First-principles data

Within OFR2, tetragonal Pt₃CaP in I4mm, tetragonal is found to have a calculated E_gap of 0.00 eV. Measurements on Pt3CaP (antiperovskite-based tetragonal, P4/nmm) find a band gap of 0 eV (a metal, no gap).

rhombohedral NbPo₂H in R3m, rhombohedral was studied in PBEsol, where its calculated E_gap equals 0.43 eV.

Within PBEsol, the (100) surface of tetragonal Bi₃InTe₄ in I4/mmm, tetragonal (thickness t = 9.6 Å) is found to have a calculated E_gap of 0.00 eV.

monoclinic InHg₂SrSb in C2/m, monoclinic was studied in r2SCAN+rVV10, where its calculated E_gap equals 0.00 eV.

Within HISS, the (100) surface of Pb5Se2Te3 in Immm (6.7 Å film) (remark: doubtful: the cells may differ in a second way, such as a distortion that only some of them made, so their differences needn't come from the stated change) is found to have a calculated E_gap of 0.89 eV.

Within PBEsol, the (101̄1) surface of rhombohedral Sn₄AuPt₂ in R3̄m, rhombohedral (thickness t = 11.3 Å) is found to have a calculated E_gap of 0.00 eV.

trigonal AgScTe₂ in P3̄m1, trigonal was studied in HSE06, where its calculated E_gap equals 0.91 eV.

The (110) surface of KBaSb in F-43m (11.5 Å film) was studied in HSE06, where its calculated E_gap equals 1.30 eV.

1T-platinum(IV) sulfide was studied in r2SCAN+rVV10, where its calculated E_gap equals 0.73 eV. Experiment gives PtS2 (P-3m1) a band gap of 0.7 eV (powder, quoted from Hulliger).

orthorhombic AuCs₂As in Cmcm, orthorhombic was studied in HSE06, where its calculated E_gap equals 1.51 eV.

Within HISS+SOC, Bi5SbS3Te6 in Cm (remark: doubtful: the gap is so narrow that the bands may be crossed or inverted) is found to have a calculated E_gap of 0.10 eV.

monoclinic ordered Hf₀.₂₅Zr₀.₇₅Si₂ in Cm, monoclinic was studied in PBEsol, where its calculated E_gap equals 0.00 eV.